DFT results

In experiments on unstrained Mg3Sb2 (P-3m1), the volume is 26.18 Å³/atom (diffraction). SevenNet-l3i5+D3(BJ) (machine-learned potential) gives trigonal trimagnesium diantimonide (space group P-3m1, no. 164) (-3% equibiaxial strain in (0001)) a mean atomic volume of 24.6 Å³ per atom.
In the lab, unstrained InP (F-43m) shows a volume of 25.41 Å³/atom (diffraction). Vashishta (force field) predicts that cubic indium monophosphide (space group F-43m, no. 216) (-2% equibiaxial strain in (110)) has a mean atomic volume of 24.7 Å³ per atom.
Measurements on AlN (P63mc) at ambient pressure find a volume of 10.43 Å³/atom (diffraction). DFT-PBEsol gives wurtzite aluminium nitride (at 4 gigapascals) a mean atomic volume of 10.3 Å³ per atom.
When AgMg (Pm-3m) is measured, the volume is 16.85 Å³/atom (diffraction). DFT-PBE gives B2 AgMg a mean atomic volume of 18.5 Å³ per atom.
When unstrained CsAu (Pm-3m) is measured, the volume is 38.60 Å³/atom (293 K, diffraction). RPBE+D3 predicts that cubic caesium auride (space group Pm-3m, no. 221) (+2.4% equibiaxial strain in (110)) has a mean atomic volume of 48.0 Å³ per atom.
BLYP gives tetragonal PtRuTa2 (space group I4/mmm, no. 139) a mean atomic volume of 16.8 Å³ per atom.
DFT-PBEsol gives rhombohedral CdCS3 (space group R-3c, no. 167) a mean atomic volume of 19.6 Å³ per atom.
In the lab, TiO2 (P21/c) shows a volume of 8.68 Å³/atom (diffraction). PET-OMAD-S (machine-learned potential) predicts that baddeleyite-type titanium(IV) oxide (space group P21/c, no. 14) has a mean atomic volume of 9.5 Å³ per atom.
In experiments on unstrained Sn (I41/amd), the volume is 27.06 Å³/atom (298 K, diffraction). DFT (r2SCAN) predicts that β-Sn (space group I41/amd) (+0.8% biaxial strain in the (001) plane) has a mean atomic volume of 27.8 Å³ per atom.
In the lab, GaAs (F-43m) at ambient pressure shows a volume of 22.59 Å³/atom (diffraction). bond-order (force field) predicts that zincblende gallium monoarsenide (space group F-43m, no. 216) (at 0.5 gigapascals) has a mean atomic volume of 22.6 Å³ per atom.
In experiments on ZnSe (F-43m) at ambient pressure, the volume is 22.55 Å³/atom (diffraction). PBEsol+SOC predicts that sphalerite zinc monoselenide (at 1 gigapascals) has a mean atomic volume of 22.1 Å³ per atom.
DFT-PBEsol predicts that rhombohedral Sn2Ni3P2 (space group R-3m, no. 166) has a mean atomic volume of 15.1 Å³ per atom.
DFT-PBEsol gives rhombohedral ZnCaC2O6 (space group R-3, no. 148) a mean atomic volume of 10.7 Å³ per atom.
DFT-PBE gives CsNa3F4 (space group Pm-3m) a mean atomic volume of 18.9 Å³ per atom.
PET-OMAD-S (machine-learned potential) gives CsLuS2 (space group R-3m) a mean atomic volume of 26.9 Å³ per atom.
When unstrained LiAlO2 (P41212) is measured, the volume is 10.43 Å³/atom (345 K, diffraction). DFT-PBE gives alpha-lithium aluminium oxide (space group R-3m, no. 166) (-0.8% equibiaxial strain in (11-20)) a mean atomic volume of 8.1 Å³ per atom.